Computed values

According to r²SCAN, YSc$_{2}$Rh (space group Pnma) has a net moment of 0.1 μB per atom.
At the r²SCAN level, Dy5InAl2 (space group I4/mcm) shows a mean energy of a set of vacancies of 1.73 eV.
According to r²SCAN, Na$_{3}$VO$_{4}$ (space group Pmn2$_{1}$) has an energy of the cheapest swap of two unlike atoms of 6.07 eV.
At the r2SCAN+rVV10 level, Zn$_{2}$SnS$_{4}$ (space group I-42m) shows a binding energy of a hydrogen-like donor of 53.6 meV, an orbital radius of a hydrogen-like donor of 15.5 Å and a static permittivity that screens a point charge of 8.7.
According to r²SCAN, a (001) slab of Ni$_{2}$O(PO$_{4}$) (space group I4$_{1}$/amd) has an adsorption energy of H2O by r2SCAN of -1.11 eV, an adsorption energy of NH3 by r2SCAN of -1.36 eV and an adsorption energy of H2O less that of NH3 by r2SCAN of 0.259 eV.
At the r²SCAN level, ScZr (space group P-6m2) shows an elongation of the equilibrium shape of 1.05, a flatness of the equilibrium shape of 1, a mean surface energy of the equilibrium shape of 1.48 J/m², a formation energy of a 5 nm particle of 0.301 eV per atom and a sphericity of the equilibrium shape of 0.97.
According to r²SCAN, marcasite-type RuAs$_{2}$ (space group Pnnm) has an electronic permittivity of 19.58.
According to the study of doping limits (r2SCAN, against HSE06's band edges), Fe2TiSi (space group Fm-3m) has a n-type doping limit below the conduction-band bottom of 0.738 eV and a p-type doping limit above the valence-band top of -0.20 eV.
At the r²SCAN level, CsCuZrSe$_{3}$ (space group Cmcm) shows a volume of 27 Å³ per atom. Experimentally, it has a volume of 26.32 Å³/atom (153 K, diffraction).
According to the study of a defect (r2SCAN, against HSE06's band edges, with one trapped carrier's self-interaction removed), lithium at the gallium position ($\mathrm{Li_{Ga}}$) in wurtzite GaN has a defect's formation energy in mid-gap, under the growth that favours it of 3.15 eV.
According to r²SCAN, CeCoSi (space group P4/nmm) has a largest atomic moment of 0.88 μB, a magnetisation of 0.08 T, a size of the spin polarisation at Fermi level of 37 % and a lead of parallel spins over the best other order of -19 meV per magnetic atom.
According to r²SCAN, a (10-11) slab of Ru$_{4}$Ir$_{3}$ (space group R-3m) has a work function of 5.0 eV.
According to r²SCAN, a (101) slab of TiTa$_{6}$W$_{5}$ (space group Immm) has a surface energy of 3.1 J/m².
At the r²SCAN level, a (310) slab of Sr$_{2}$Al$_{2}$O$_{5}$ (space group Ima2) shows a surface energy of 1.2 J/m².
According to r2SCAN+rVV10, a (100) slab of Sc$_{3}$GaO (space group Pm-3m) has a surface energy of 1.4 J/m².
According to r²SCAN, a (10-12) slab of YMgZn (space group P-62m) has a work function of 3.3 eV.
According to r²SCAN, an interstitial boron atom ($\mathrm{B_{i}}$) in EuNiIn$_{5}$ (space group P4/mmm) has a binding energy of one added B atom of -1.73 eV, a volume that one added B atom takes up of 8.4 Å³ and a change of the cell's net moment with one B atom added of 0.00 μB.
At the rev-vdW-DF2 level, HgGa$_{2}$Se$_{2}$ (space group R-3m) shows a density of 6.03 g/cm³ and an energy above competing phases of 25 meV/atom.
At the r²SCAN level, a (114) slab of Ag$_{2}$BeSnTe$_{4}$ (space group I-4) (remark: perhaps lowered by a distortion) shows a surface energy of 0.4 J/m².
According to a learned potential, quasi-harmonic to first order, on a structure that the potential relaxed and DFT didn't, Ti$_{2}$V$_{3}$C$_{4}$ (space group C2/m) has a mean linear thermal expansion at 300 K by a learned potential of 5.3 10⁻⁶/K, a mean linear thermal expansion from 300 to 1000 K by a learned potential of 6.8 10⁻⁶/K, a mean Grüneisen parameter at 300 K by a learned potential of 1.32 and a thermal pressure coefficient at 300 K by a learned potential of 3.67 MPa/K.
According to the RPA on the rivals' mixture (on r2SCAN's orbitals), Pt2Ga3 (space group P-3m1) has an energy above the rivals' mixture by the RPA of -5 meV per atom.
At the r²SCAN level, a (010) slab of Hf$_{2}$Cu$_{2}$Ga$_{3}$ (space group Cmmm) (remark: on (010), N next to Hf, H to Ga and Hf) shows a barrier to splitting adsorbed NH3 in r2SCAN of 1.01 eV and a transition-state energy for splitting NH3 in r2SCAN of -0.393 eV.
At the r2SCAN+rVV10 level, a (001) slab of Ag$_{2}$CdSnSe$_{4}$ (space group Pm) shows a surface energy of 0.3 J/m².
At the r²SCAN level, CuBC$_{4}$N$_{4}$ (space group F-43m) shows an energy of formation of 0.2 eV per atom.